Calculated properties

Q: What does GGA-PBEsol give for the (001) surface plane of rock-salt KCl (9.4-Å-thick slab)?
A: The nearest-neighbor distance averaged over all atoms is 3.100 Å, the geometric slab thickness excluding atomic radii is 6.245 Å and the separation of the closest pair of atoms is 3.088 Å.

Q: What does GGA-PBEsol give for the (11-20) surface plane of AgCuAl (space group P3m1) (7.0-Å-thick slab)?
A: The vacuum work function is 4.25 eV.

Q: What does GGA-PBEsol give for ordered ZnSe0.75S0.25 (space group P-43m)?
A: The theoretical density is 5.101 g cm⁻³, the nearest-neighbor distance averaged over all atoms is 2.379 Å, the unit-cell edge length a is 5.569 Å, the mean interatomic distance between selenium and its 4 nearest neighbouring atoms is 2.434 Å and the mean interatomic distance between sulfur and its 4 nearest neighbouring atoms is 2.346 Å.

Task: estimate the GGA-PBEsol result for a Cd substitutional on Al (Cd(Al)) in SrAl2Si2 (space group P-3m1) (substituted fraction x = 1/12).
Answer: unit-cell edge length a 4.188 Å, lattice constant c 7.372 Å, mean dopant-site bond length (CN = 4) 2.647 Å and ΔV/V (per-atom volumes) 1.070 %

Q: What does GGA-PBEsol give for Ga substituting for Ge in ThNi2Ge2 (space group I4/mmm) (under +0.75% of biaxial strain in the (001) plane (on the ordered crystal's own axes), 1 in 10)?
A: The unit-cell edge length a is 4.165 Å, the lattice constant c is 9.520 Å, the mean dopant-site bond length (CN = 5) is 2.413 Å and the ΔV/V (per-atom volumes) is -0.027 %.

Task: estimate the r2SCAN+rVV10 result for ZrSn3O8 (space group R-3).
Answer: average volume per atom 11.2 A^3/atom

Task: estimate the LDA result for alpha-HfNBr.
Answer: calculated width of the largest electronic gap close to E_F 2.080 eV and calculated energy of the lowest unoccupied state relative to the highest occupied state 2.080 eV

Task: estimate the PBEsol+D3(BJ) result for a (0001) thin film of SiO2 (thickness t ≈ 7 Å).
Answer: calculated bandgap energy 4.15 eV

Q: What does GGA-PBE give for the (001) surface plane of C49 HfSi2 (space group Cmcm) (9.1-Å-thick slab)?
A: The calculated bandgap energy is 0.00 eV.
Experiment gives bulk HfSi2 (Cmcm) a band gap of 0 eV (metallic, no gap).

Task: estimate the GGA-PBEsol result for ZnTe (space group F-43m).
Answer: average volume per atom 27.8 A^3/atom
Experimentally, ZnTe (F-43m) has a volume of 28.22 Å³/atom (diffraction).

Q: What does GGA-PBE give for ordered Ta0.5Nb0.5PO5 (space group P4mm)?
A: The effective mass of electrons is 1.63 m0.

Task: estimate the PET-OMat-S+D3(BJ) (machine-learned potential) result for ordered BiSbSe0.5Te2.5 (space group Pm).
Answer: average volume per atom 32.0 A^3/atom

Q: What does PBE+D3 give for a Se substitutional on N (Se(N)) in Ca4In2N (space group I4_1/amd) (substituted fraction x = 1/4)?
A: The DOS within ~0.4 eV of E_F is 0.291 states/eV per atom.

Task: estimate the WC result for the (100) surface plane of MnP-type PdSi (space group Pnma) (11.1-Å-thick slab).
Answer: DOS within ~0.2 eV of E_F 0.359 states/eV per atom

Q: What does LDA give for the (010) surface plane of ordered Cd0.5Zn0.5O (space group Pmc2_1) (6.0-Å-thick slab) (remark: doubtful: it includes the strain energy of another functional's geometry)?
A: The surface energy σ is 1.01 J/m^2.

Task: estimate the LDA result for the (001) surface plane of scheelite ThGeO4 (8.6-Å-thick slab).
Answer: E_vac − E_CBM 3.29 eV

Task: estimate the HSE06@PBE result for an As substitutional on Sb (As(Sb)) in TlSbPF (space group R3m) (substituted fraction x = 1/7).
Answer: calculated width of the largest electronic gap close to E_F 1.086 eV and calculated energy of the lowest unoccupied state relative to the highest occupied state 1.086 eV

Q: What does GGA-PBEsol give for a neutral Pd monovacancy (V(Pd)) in PdNi (space group P-6m2) (36-atom host supercell)?
A: The DOS within ~0.4 eV of E_F is 1.603 states/eV per atom, the DOS spin polarization near E_F is -63.91 %, the M_tot per cell is 18.79 μB and the max. atomic spin moment m_s is 0.820 μB.

Q: What does optB88-vdW give for the (11-20) surface of CSi3 (space group P3m1) (5.1 Å film)?
A: The surface energy σ is 1.16 J/m^2.

Q: What does SevenNet-0 (machine-learned potential) give for the (0001) surface plane of corundum-type Ti2O3 (space group R-3c) (6.9-Å-thick slab)?
A: The surface energy σ is 1.15 J/m^2.

Task: estimate the rev-vdW-DF2 result for the (110) surface plane of ordered PbTe0.5S0.5 (space group P4/mmm) (9.4-Å-thick slab).
Answer: E_vac − E_CBM 4.26 eV

Task: estimate the r²SCAN result for Sb substituting for Se (site 2 of 4) in Zn2SSe (space group P3m1) (25% Sb).
Answer: unit-cell edge length a 3.895 Å, lattice constant c 26.29 Å, mean dopant-site bond length (CN = 4) 2.622 Å and ΔV/V (per-atom volumes) 2.187 %

Task: estimate the SevenNet-0 (machine-learned potential) result for ordered In4Se1.25S1.75 (space group Pm) (remark: doubtful: it relaxed to a cell whose proportions differ from the given one's by over 8%).
Answer: average volume per atom 27.9 A^3/atom

Task: estimate the r²SCAN result for an ultrathin sheet of ordered SnPtSe2.5S1.5 (remark: doubtful: it includes the strain energy of another functional's geometry).
Answer: ΔE_f -0.44 eV/atom